First-principles data

GGA-PBEsol run on Zr2TiC3 in P-3m1 finished: ρ = 6.249 g/cm^3, ⟨dNN⟩ = 2.262 Å, length of lattice vector a = 3.225 Å, lattice parameter c = 7.857 Å, average Zr-site bond length (6 nearest neighbors) = 2.308 Å
GGA-PBEsol run on Cu3Au-type NbIr3, lattice fixed to that of HfIr3 (remark: without LO-TO splitting) finished: highest Γ-point phonon frequency = 154 cm⁻¹
GGA-PBE run on ZrNbC in R3m finished: computed VBM–CBM gap = 0.0 eV
PET-OMat-S (machine-learned potential) run on BGaAl2N4 in I-4 (remark: without LO-TO splitting) finished: highest Γ-point phonon frequency = 779 cm⁻¹
GGA-PBEsol run on Bi2O2S in P-3m1 finished: V/N = 18 A^3/atom
GGA-PBEsol run on TaGeSi in P4/nmm finished: ρ = 10.30 g/cm^3, ⟨dNN⟩ = 2.694 Å, length of lattice vector a = 3.304 Å, lattice parameter c = 8.322 Å, average Ta-site bond length (10 nearest neighbors) = 2.727 Å
GGA-PBEsol run on CuAl3 in I4/mmm finished: ab-plane electron-phonon resistivity at 300 K = 4.614 uOhm cm, 300 K lattice-scattering resistivity along c = 5.270 uOhm cm, electron-phonon coupling strength λ = 0.436, average distance an electron travels between collisions at 300 K = 13.26 nm
rev-vdW-DF2 run on ordered Rb0.25Li0.75I in Pm-3m finished: computed VBM–CBM gap = 3.2 eV
GGA-PBEsol run on HfSi2 in Fddd finished: ρ = 8.261 g/cm^3, ⟨dNN⟩ = 2.618 Å, length of lattice vector a = 5.006 Å, lattice parameter b = 8.529 Å, lattice parameter c = 8.838 Å, average Hf-site bond length (10 nearest neighbors) = 2.785 Å; vs measured: HfSi2 (orthorhombic, Cmcm): density = 8.03 g/cm³ (theoretical (X-ray) density)
Vashishta (force field) run on 3C-SiC, -2% axial strain in the [110] direction finished: V/N = 10 A^3/atom; vs measured: unstrained SiC (F-43m): volume = 10.35 Å³/atom (diffraction)
PET-OMat-S+D3(BJ) (machine-learned potential) run on 1T-SnS2, under 6 GPa finished: V/N = 20 A^3/atom
GGA-PBEsol run on WMoN in R3m finished: ρ = 13.75 g/cm^3, ⟨dNN⟩ = 2.138 Å, length of lattice vector a = 2.873 Å, lattice parameter c = 14.90 Å, average W-site bond length (3 nearest neighbors) = 2.138 Å